First-principles data

| Compound | Symmetry | System | Theory | Result | lab value |
|---|---|---|---|---|---|
| SnO | No. 31 | 2D sheet, 4L | HSE06 | calculated band gap 2.45 eV | SnO (P4/nmm): optical gap 4.2 eV (nanostructure, 1 layer, electron energy-loss onset) |
| Mg$_4$Se$_3$Te | No. 8 | - | PBEsol | formation energy -1.10 eV per atom | - |
| Ni$_2$GeSi | No. 31 | (0 1 0) facet, film 10.7 angstroms in thickness | PBE | mean distance to the nearest neighbour 2.332 Å; distance between the film's outermost nuclei 9.888 Å; shortest distance between two atoms 2.269 Å | - |
| LaAu$_2$ | No. 74 | - | PBE | density of states within about 0.4 eV of the Fermi level 0.729 states/eV per atom | - |
| W$_2$MoSi$_6$ | No. 21 | (0 0 1) facet, film 19.8 angstroms in thickness | PBEsol | work function 4.34 eV | - |
| MnNi2Si | - | (110) film, about 8 Å thick, with Fe for the outermost Mn | LDA | work function 5.01 eV | - |
| NiCuIn | No. 156 | (11-20) facet, film 8.4 angstroms in thickness | PBE | work function 4.43 eV | - |
| theta-Al$_2$O$_3$ | - | (1 1 0) facet, film 11.4 angstroms in thickness | PBE | mean distance to the nearest neighbour 1.773 Å; distance between the film's outermost nuclei 10.86 Å; shortest distance between two atoms 1.730 Å | - |
| SiS2 | P42/nmc | sheet, 3 layers | r²SCAN+D3(BJ) | electron effective mass 0.27 electron masses | - |
| NbMoN$_2$ | No. 187 | (11-20) facet, film 8.9 angstroms in thickness | PBE | mean distance to the nearest neighbour 2.100 Å; distance between the film's outermost nuclei 7.376 Å; shortest distance between two atoms 2.023 Å | - |
| vacancy-ordered double perovskite Cs$_2$ZrI$_6$ | - | (1 1 1) facet, film 6.7 angstroms in thickness | HSE06@PBE | calculated smallest direct gap 3.266 eV | - |
| GeSiO$_4$ | No. 65 | (1 0 0) facet, film 12.1 angstroms in thickness | HSE06@PBE | electron affinity 4.57 eV | - |
| NbWS4 | Cm | sheet, 1 layer | LDA | density of states within about 0.2 eV of the Fermi level 0.497 states/eV per atom | - |
| ScBiSb$_2$Te$_6$ | - | neutral V$_{Te}$ defect (site 4 of 6) in a sheet, supercell of 20 atoms | PBEsol | calculated widest gap near the Fermi level 0.240 eV; calculated gap between filled and empty levels 0.174 eV | - |
| rutile TiO2 | P42/mnm | (100) surface, 11.5 Å film | PBE | calculated band gap 2.01 eV | bulk TiO2 (rutile, P42/mnm): band gap 3.03 eV (bulk) |
| shandite-type Co$_3$Sn$_2$S$_2$ | - | Al$_{Sn}$ defect (6-fold site), site fraction 1/8 | PBEsol | density of states within about 0.4 eV of the Fermi level 0.514 states/eV per atom; spin polarisation near the Fermi level 13.62 %; net spin moment of the cell 2.769 μB; largest spin moment on one atom 0.245 μB | - |